BaPd2P2 (P4/mmm); r2SCAN; cell volume per atom 20.9 Å^3/atom
Ga2AlB3N6 (#146), at 6 GPa; r2SCAN+rVV10 (remark: doubtful: the result may have an error that comes from the set-up or the analysis); hole effective mass (harmonic mean over directions) 0.903 m0
boron nitride (#216), -2% biaxial strain in the (001) plane; PBE+D4; cell volume per atom 5.7 Å^3/atom [experiment: unstrained BN (F-43m): volume = 5.91 Å³/atom (diffraction)]
ordered Si0.5Sn0.5 (#156); PBEsol; cell volume per atom 26.8 Å^3/atom
ordered MoTe1.5S0.5, nanosheet, +1.2% biaxial strain in its plane; optB88-vdW; total energy per atom referenced to zero strain 3.592 meV atom⁻¹; average in-plane stress (tensile positive) 1.331 N/m
ordered PbHf0.5Zr0.5O3 (#160); PBEsol; a-axis lattice constant 5.842 angstrom; cell length c 14.53 angstrom; volumetric mass density 9.051 g/cm^3; average nearest-neighbor distance 2.108 angstrom; shortest center-to-vertex distance in the Zr coordination polyhedron 2.033 angstrom; maximum distance from Zr to its first-shell neighbors 2.166 angstrom
ordered In0.5Al0.5GaO3 (#8), +3.6% uniaxial strain along [100]; SevenNet-l3i5 (machine-learned potential); total energy per atom referenced to zero strain 10.87 meV atom⁻¹; uniaxial stress (+ tensile, − compressive) 1.347 GPa
InScN2 (P3m1); PBEsol; lowest optical phonon frequency at Γ (imaginary shown as negative) 121.5 cm^-1; average high-frequency dielectric constant 6.943
CSi3 (#160), -1.2% biaxial strain in the (0001) plane; optB86b-vdW; average DOS within approximately ±0.2 eV of the Fermi level 0.204 states/eV per atom; mean Fermi velocity ⟨v_F⟩ 7.148 10⁵ m/s
BCT-zinc(II) oxide; HSE06@PBE; calculated electronic band gap 2.48 eV [experiment: ZnO (wurtzite, P63mc): band gap = 3.38 eV]
Mg5HgS6 (P3m1); GLLB-SC; m_e* 0.34 m0
Cu2InGaO4 (P2/m); GW (G0W0 from PBEsol); calculated electronic band gap 1.68 eV